Calculated properties

Compound; Space group; System; Method; Remark; Result; lab value
ZrTl₂Ga; Fmmm; -; DFT-HSE06; -; density of states within about 0.4 eV of the Fermi level 0.288 states/eV per atom; -
Y2Rh3GaGe4; P-4m2; Cd substituting for Ga, 1 in 4; DFT-r2SCAN; -; density of states within about 0.4 eV of the Fermi level 0.441 states/eV per atom; -
AlB4N5; I-4; neutral O interstitial, 30-atom cell, from the pure elements; WC; doubtful: it includes the strain energy of another functional's geometry; defect formation energy 3.64 eV; -
LiCo2O4; Fd-3m; neutral Li-on-Co antisite, 28-atom cell; DFT-r2SCAN; -; "mean outward shift of the defect site's first shell of neighbours 0.139 Å; largest shift of a host atom 0.209 Å"; -
Sr2MnSi2O7; P-421m; neutral Si-on-Mn antisite, 48-atom cell; EV93; doubtful: the moment doesn't fit the electron count, so bands are partly filled on this k-mesh; "computed widest gap near the Fermi level 0.743 eV; computed gap between filled and empty levels 0.000 eV"; -
Mg₅ZnO₆; Pmmm; point defect N(O) (site 3 of 4), site fraction 1/24; PBEsol+SOC; -; "net spin moment of the cell 0.999 μB; largest spin moment on one atom 0.314 μB; largest orbital moment on one atom, in size 0.010 μB"; -
CdSnO₃; Pnma; point defect Ga(Sn), site fraction 1/8; r2SCAN+D3(BJ)-ATM; -; "net spin moment of the cell 0.998 μB; largest spin moment on one atom 0.126 μB"; -
Mo2Se3Te; C2/m; -; HSE06+D3; -; computed band gap 1.24 eV; Mo2Se3Te (alloy, P63/mmc): optical gap 1.42 eV (1 layer, photoluminescence peak)